Calculated properties

Crystal  Symmetry  System  Method  Remark  Result  experimental value
Li2ClF  P4/mmm  -  LDA  -  formation enthalpy -2.4 eV per atom  -
InAl₄GaN₆  P3m1  -  LDA  -  theoretical direct band gap 1.552 eV  -
GeBi₂Se₂Te₂  I4̄m2  -  r2SCAN  -  lattice parameter a 6.006 Å; cell length c 12.09 Å; ρ 6.884 g/cc; mean nearest-neighbor separation 2.948 Å  -
Pb₃Ti₂SnO₉  Pm  (001)-plane biaxial strain: +1%  PBEsol  -  longest Ti–neighbour distance in the first coordination sphere 2.255 Å; out-of-plane strain normal to (001) -0.732 %  -
Mo2TiSe6  P-3m1  -  r2SCAN  -  density of states within about 0.2 eV of the Fermi energy 0.389 states/eV per atom  -
tetragonal potassium metaniobate  -  (001)-plane biaxial strain: +2.25%  PBE  -  theoretical direct band gap 2.242 eV  -
Ba₂RuSnO₆  P4/mmm  -  PBE  -  density of states within about 0.2 eV of the Fermi energy 0.307 states/eV per atom; spin polarization near the Fermi level -61.57 %; maximum local spin moment 1.498 μ_B  -
MoSn₂  P6₂22  -  PBEsol  -  theoretical direct band gap 0.333 eV  -
Bi2Se3  Pnma  -1.6% biaxial strain in the (010) plane  HSE06@PBE  -  theoretical VBM–CBM gap 1.2 eV  unstrained Bi2Se3 (tetradymite, R-3m): band gap 0.27 eV (298 K)
Li₃CrF₆  P4̄n2  -  PBE+U  -  lattice parameter a 4.838 Å; cell length c 8.905 Å  -
HfSnTe4  I-4  +1.2% biaxial strain in the (001) plane  PBE  -  V/N 41 Å³ per atom  -
rock-salt CsCl  Fm-3m  at 6 GPa  PBE0@PBE  -  theoretical direct band gap 6.920 eV  CsCl (Pm-3m) at ambient pressure: band gap 8.0 eV
LaZnSbO  P4/nmm  -  PBE  -  ρ 6.529 g/cc; mean nearest-neighbor separation 2.580 Å; lattice parameter a 4.246 Å; cell length c 9.649 Å; Sb-site bond length averaged over the 4 nearest neighbours 2.744 Å  a = 4.227, c = 9.538 Å (ZrCuSiAs type, tetragonal, 300 K, X-ray diffraction)
ScGe₂SbS₅  P3m1  -  rVV10  -  theoretical direct band gap 0.885 eV  -
NiLiSe₂S₂  P2/m  -  PET-OMat-S (machine-learned potential)  -  lowest Γ-point phonon frequency excluding acoustic modes (imaginary reported as negative) 95.96 cm^-1  -
V₂RuFe₃P₁₂  P2/m  -  PBE  -  lattice parameter a 5.141 Å; lattice parameter b 2.739 Å; cell length c 17.67 Å; angle between the a and c axes of the conventional cell 90.20 degrees  -
C₃GeSi₆  R3m  -  GFN1-xTB (tight binding)  -  bulk modulus 118 GPa  -
double perovskite Ba₂YBiO₆  Fm3̄m  lattice fixed to that of Ba₂YNbO₆  PBE  -  ε_s 34  -
FeBi₂Se₄  -  2D sheet, +3% equibiaxial in-plane strain  WC  -  net magnetic moment μ 0.6 μB per atom  -
ordered Ta₀.₂₅Nb₀.₇₅C  Pmm2  -  AM05  -  density of states within about 0.2 eV of the Fermi energy 0.455 states/eV per atom  -
α-quartz germanium oxide  P3₁21  -  PBEsol  without LO-TO splitting  top zone-centre optical mode 902 cm^-1  highest zone-centre phonon 960 cm⁻¹ (Raman)
VF2  P42/mnm  +1% biaxial strain in the (001) plane  WC  -  average electron effective mass 0.57 m₀  -
Pt₂Pd₂GeNi  Pmmm  -  SevenNet-l3i5 (machine-learned potential)  -  Hill shear modulus 22.54 GPa; aggregate Young's modulus Y (VRH) 64.56 GPa; VRH Poisson's ratio 0.432; longitudinal sound speed in the polycrystalline material 3.927 km s⁻¹; polycrystalline shear wave velocity 1.357 km s⁻¹; Debye characteristic temperature from elastic data 180.0 K  -
NiI2  R-3m  at 3 GPa  LDA  -  net magnetic moment μ 0.5 μB per atom  -
BaMnSb₂  I4̄m2  at a pressure of 8 GPa  PBEsol  -  V/N 25 Å³ per atom  BaMnSb2 (I4/mmm) at ambient pressure: volume 31.22 Å³/atom (diffraction)
CoCuInAl  P4mm  -  PBE  -  V/N 14 Å³ per atom  -
molybdenum(IV) sulfide  -  2D sheet  PBE  -  ionization potential 5.9 eV  -
HfPt₂CoSi₄  Pm  -  WC  -  theoretical VBM–CBM gap 0.0 eV  -
Ga₅AlAs₅Sb  P3m1  -  PBEsol  -  V/N 24 Å³ per atom  -
AgInBi  Imm2  -  PBE  doubtful: it includes the strain energy of another functional's geometry  formation enthalpy 0.1 eV per atom  -
RhPt₃O₈  P2/m  -  PBE  -  formation enthalpy -0.5 eV per atom  -
PtSi  Fm-3m  -  PBE  -  V/N 16 Å³ per atom  PtSi (Pnma): volume 14.95 Å³/atom (diffraction)